formula & space group & case & method & result & observed \\
\hline
ErRh3C & Pm-3m, No. 221 & - & PBEsol & theoretical density 11.65 g/cm^3; average distance from each atom to its closest neighbor 2.226 Å; lattice parameter a 4.112 Å; average distance from the Er site to its 12 nearest neighbors 2.908 Å & - \\
rhombohedral Cd & R$\bar{3}$m & - & PBE & theoretical density 7.896 g/cm^3; average distance from each atom to its closest neighbor 3.032 Å; c-axis lattice parameter 3.476 Å; average distance from the Cd site to its 6 nearest neighbors 3.032 Å & Cd (distorted hexagonal, P63/mmc): density 8.65 g/cm³ \\
L12 Pt$_{3}$Al & - & - & PBE & theoretical density 16.92 g/cm^3; average distance from each atom to its closest neighbor 2.770 Å; lattice parameter a 3.917 Å; average distance from the Al site to its 12 nearest neighbors 2.770 Å & a = 3.877 Å (L1_2); Pt3Al (phase not stated): density 17.453 g/cm³ (X-ray) \\
α-NaCoO$_{2}$ & - & - & PBEsol & theoretical density 5.099 g/cm^3; average distance from each atom to its closest neighbor 2.023 Å; lattice parameter a 2.890 Å; c-axis lattice parameter 15.38 Å; average distance from the Co site to its 6 nearest neighbors 1.925 Å & a = 2.888, c = 15.599 Å (rhombohedral layered, 300 K, hexagonal setting, powder XRD) \\
tetragonal TiWIrCu & P4mm & - & PBEsol & theoretical density 14.30 g/cm^3; average distance from each atom to its closest neighbor 2.581 Å; lattice parameter a 3.062 Å; c-axis lattice parameter 6.035 Å; average distance from the Ir site to its 14 nearest neighbors 2.794 Å & - \\
NaScZr2O6 & Fm-3m & - & PBE & theoretical density 4.146 g/cm^3; average distance from each atom to its closest neighbor 2.225 Å; lattice parameter a 8.218 Å; average distance from the Sc site to its 12 nearest neighbors 2.905 Å & - \\
hexagonal WReS$_{2}$Te$_{2}$ & P$\bar{6}$m2 & - & PBE+D3(BJ) & theoretical density 9.577 g/cm^3; average distance from each atom to its closest neighbor 2.569 Å; lattice parameter a 3.242 Å; c-axis lattice parameter 13.13 Å; average distance from the W site to its 6 nearest neighbors 2.428 Å & - \\
orthorhombic Ta$_{2}$CuAl & Pmmm & - & r2SCAN & theoretical density 11.96 g/cm^3; average distance from each atom to its closest neighbor 2.762 Å; lattice parameter a 2.833 Å; cell parameter along the b axis 3.991 Å; c-axis lattice parameter 5.556 Å; average distance from the Ta site to its 12 nearest neighbors 2.811 Å & - \\
tetragonal SbO$_{2}$ & I4$_{1}$/amd & - & PBEsol & theoretical density 5.542 g/cm^3; average distance from each atom to its closest neighbor 2.131 Å; lattice parameter a 4.105 Å; c-axis lattice parameter 10.94 Å; shortest Sb–X distance (X any atom) 2.131 Å & SbO2 (phase not stated): density 6.59 g/cm³ \\
orthorhombic Sr$_{2}$ZrTiO$_{6}$ & Pmm2 & - & PBE & theoretical density 5.004 g/cm^3; average distance from each atom to its closest neighbor 2.087 Å; lattice parameter a 4.053 Å; cell parameter along the b axis 8.021 Å; c-axis lattice parameter 4.189 Å; average distance from the Sr site to its 12 nearest neighbors 2.901 Å & - \\
trigonal Ga$_{2}$B$_{2}$N$_{3}$P & P3m1 & - & r²SCAN+D3(BJ) & theoretical density 4.166 g/cm^3; average distance from each atom to its closest neighbor 1.875 Å; lattice parameter a 2.620 Å; c-axis lattice parameter 15.69 Å; d$_{avg}$ (Ga site to first-shell neighbours) 2.546 Å & - \\
rhombohedral PtCu$_{2}$Al$_{2}$ & R3m & - & PBEsol & theoretical density 9.151 g/cm^3; average distance from each atom to its closest neighbor 2.558 Å; lattice parameter a 2.785 Å; c-axis lattice parameter 30.49 Å; average distance from the Pt site to its 12 nearest neighbors 2.711 Å & - \\
hexagonal TaNbCo$_{4}$ & P$\bar{6}$m2 & spins alternating (11-20) planes & PBEsol & theoretical density 11.57 g/cm^3; average distance from each atom to its closest neighbor 2.471 Å & - \\
K2WAgBr6 & Fm-3m, No. 225 & - & PBEsol & theoretical density 4.778 g/cm^3; average distance from each atom to its closest neighbor 2.801 Å; lattice parameter a 10.57 Å; average distance from the W site to its 6 nearest neighbors 2.542 Å & - \\
In2GaP3 & P3m1 & - & PBEsol & theoretical density 4.599 g/cm^3; average distance from each atom to its closest neighbor 2.447 Å; lattice parameter a 4.053 Å; c-axis lattice parameter 9.958 Å; average distance from the P site to its 4 nearest neighbors 2.486 Å & - \\
cubic Ba$_{2}$AlNbO$_{6}$ & Fm$\bar{3}$m & - & PBEsol & theoretical density 6.461 g/cm^3; average distance from each atom to its closest neighbor 2.144 Å; lattice parameter a 7.960 Å; average distance from the Al site to its 6 nearest neighbors 1.972 Å & - \\